Calculated properties

With DFT-PBEsol, we obtain for rhenium replacing tungsten (ReW) in Ba3W2O9 (R-3c, #167) (1 in 4) (remark: doubtful: the cell isn't fully relaxed) a net spin moment of the cell of 1 μB and a largest spin moment on one atom of 0.391 μB. Calculations on a neutral Ta vacancy (next to 4 Ta and 4 W) in Ta3W (P4/mmm) (32-atom cell) with DFT (r2SCAN) (remark: doubtful: the average over energy may be far from the value at the Fermi level itself, and can even change the other way) yield a density of states within about 0.4 eV of the Fermi level of 0.957 states/eV per atom. Calculations on the (010) surface plane of Mg2Au3Cu (Cmmm, #65) (13.4 Å film) with DFT (r2SCAN) yield a surface energy of 0.99 J/m2. Calculations on oxygen replacing bromine (OBr) in hexagonal lanthanum tribromide (P6_3/m, #176) (16.7% O) with hybrid DFT (HSE06) (remark: doubtful: a hybrid seldom loses a moment, so this one has probably kept a false state from its start) yield a calculated widest gap near the Fermi level of 3.512 eV, a calculated gap between filled and empty levels of 0.000 eV, a net spin moment of the cell of 0.000 μB and a largest spin moment on one atom of 0.000 μB. As measured, undoped LaBr3 (P63/m) has an optical gap of 5.4 eV (10 K, synchrotron luminescence excitation spectra). Calculations on the (100) surface plane of Pd2SnP (Pnma, #62) (13.8 Å film) with DFT (r2SCAN) yield a mean distance to the nearest neighbour of 2.464 Å, a distance between the film's outermost nuclei of 12.53 Å and a shortest distance between two atoms of 2.351 Å. Calculations on the (101) surface plane of YSc4Pd5 (P4/mmm, #123) (13.0 Å film) with hybrid DFT (HSE06) yield a work function of 3.58 eV. Calculations on CdHg2Zn2Te5 (R3m, #160) with Stillinger-Weber (force field) (remark: without LO-TO splitting) yield a highest zone-center phonon of 264 cm-1. Calculations on ZrTaTiWC4 (Cm, #8) with DFT (r2SCAN) yield a transverse speed of sound in a polycrystal of 4.468 km/s and an elastic Debye temperature of 660.0 K. With DFT-PBEsol, we obtain for the (010) surface plane of Mg2HfZr3N6 (C2/m, #12) (14.3 Å film) a surface energy of 2.49 J/m2. Calculations on the (001) surface plane of Hf3Zr2Ti2N7 (C2/m, #12) (13.9 Å film) with OFR2 (remark: doubtful: it includes the strain energy of another functional's geometry) yield a surface energy of 2.39 J/m2. With DFT-PBEsol, we obtain for MnIr5 (Cmmm) a lowest optical phonon at the zone centre (negative if imaginary) of 123.1 cm⁻¹. With DFT (r2SCAN), we obtain for IrCoAl2 (P4/mmm, #123) (remark: doubtful) a magnetic moment of 0.06 μB/atom. Calculations on Bi substituting for Sn in SnS2 (I-42d) (1 in 10) with SCAN+rVV10 yield a calculated widest gap near the Fermi level of 1.251 eV and a calculated gap between filled and empty levels of 0.492 eV. As measured, SnS2 (P-3m1) has a band gap of 2.22 eV (single crystal, n-type, grown by chlorine vapor transport). Calculations on cobalt replacing niobium (CoNb) in NbAu2 (P6/mmm, #191) (1 in 9) with MACE-MPA-0 (machine-learned potential) yield a substitution energy of 1.92 eV. Calculations on antimony replacing germanium (SbGe) in MgSc2GeO6 (R3, #146) (14.3% Sb) with GAM yield a calculated widest gap near the Fermi level of 2.835 eV and a calculated gap between filled and empty levels of 0.351 eV. Calculations on oxygen replacing nitrogen (ON) (site 2 of 3) in Al4N3P (Pm, #6) (1 in 12) with SevenNet-0 (machine-learned potential) yield a substitution energy of -1.85 eV. Calculations on Sn2GeSi (I-42d, #122) with DFT-PBEsol yield a volume of 27.8 Å³/atom. With DFT (LDA), we obtain for a two-dimensional structure of SiAsS (P-1, #2) (4 layers) (remark: doubtful: the cell may not be fully relaxed) an electron effective mass of 0.30 m_e. Calculations on GaAlSeS (P3m1) with HSE06+D3 yield a lattice constant a of 3.668 Å, a lattice constant c of 8.110 Å, a density of 3.651 g/cm³, a mean distance to the nearest neighbour of 2.384 Å and a mean distance from Se to its 3 nearest neighbours of 2.437 Å. Calculations on a thin (100)-oriented layer of FePt2Ni8 (about 12 Å thick (on the ordered crystal's own axes), with Co for the outermost Pt) with AM05 yield a density of states within about 0.2 eV of the Fermi level of 1.236 states/eV per atom, a spin polarisation near the Fermi level of -66.29 % and a largest spin moment on one atom of 2.674 μB. Calculations on a neutral lead monovacancy (VPb) in PbN2S2 (P2_12_12_1, #19) (40-atom cell) with r2SCAN+rVV10 yield a mean outward shift of the defect site's first shell of neighbours of 0.280 Å and a largest shift of a host atom of 0.608 Å. Calculations on chlorine replacing boron (ClB) in hexagonal titanium diboride (1 in 16) with DFT (LDA) yield a density of states within about 0.4 eV of the Fermi level of 0.356 states/eV per atom. Calculations on V2MoMn (Fm-3m, #225) with PET-OMat-S (machine-learned potential) yield a longitudinal speed of sound in a polycrystal of 6.418 km/s, a transverse speed of sound in a polycrystal of 3.253 km/s and an elastic Debye temperature of 459.3 K. With DFT (r2SCAN), we obtain for a neutral boron monovacancy (VB) in W3B2 (P4/mbm, #127) (30-atom cell, W-rich) a formation energy of 0.32 eV.